Simulation summary

A 2D form of rhombohedral ordered NiSe0.5Te0.5 (R3m) (3 layers) was studied in PBE+D3(BJ) (remark: doubtful), where its work function φ equals 4.86 eV.
Within DFT-r2SCAN, the (100) face of orthorhombic iron nickel boride (FeNiB2) (Pmn21) (4.6 Å film) (remark: doubtful) is found to have a work function φ of 5.12 eV.
Within WC, the (010) face of orthorhombic platinum palladium silicide (PtPdSi2) (Pmc21) (12.0 Å film) is found to have a work function φ of 4.84 eV.
The (110) face of tetragonal Ti-V-Fe compound TiVFe2 (P4/mmm) (8.1 Å film) was studied in DFT-PBE (remark: doubtful), where its work function φ equals 4.37 eV.
When the (111) surface of Pd (Fm-3m) is measured, the work function is 5.55 eV ((111) face). Within DFT-r2SCAN, the (111) face of palladium (6.8 Å film) is found to have a work function φ of 5.26 eV.
Within DFT-r2SCAN, the (11-20) face of trigonal NiTeSe (P3m1) (5.6 Å film) is found to have a work function φ of 4.83 eV.
Experimentally, C (graphene) has a work function of 4.5 eV (monolayer, pristine, undoped). Within r2SCAN+rVV10, a 2D form of rhombohedral carbon (R-3m) (2 layers) (remark: doubtful) is found to have a work function φ of 4.30 eV.
Measurements on VO2 (P21/c) find a work function of 4.81 eV. Within DFT-PBE, the (001) face of tetragonal rutile vanadium(IV) oxide (4.3 Å film) is found to have a work function φ of 4.93 eV.
As measured, NiSi (Pnma) has a work function of 4.84 eV. The (001) face of B20 nickel monosilicide (4.5 Å film) was studied in WC, where its work function φ equals 4.69 eV.
The (010) face of orthorhombic palladium monosilicide (6.9 Å film) was studied in DFT-PBEsol, where its work function φ equals 4.69 eV.
Experiment gives TiSi2 (Fddd) a work function of 3.95 eV. The (010) face of C54-titanium disilicide (8.1 Å film) was studied in DFT (LDA), where its work function φ equals 4.75 eV.
Within DFT-PBEsol, the (100) face of orthorhombic strontium copper oxide (SrCu2O3) (Pmmn) (3.9 Å film) is found to have a work function φ of 4.54 eV.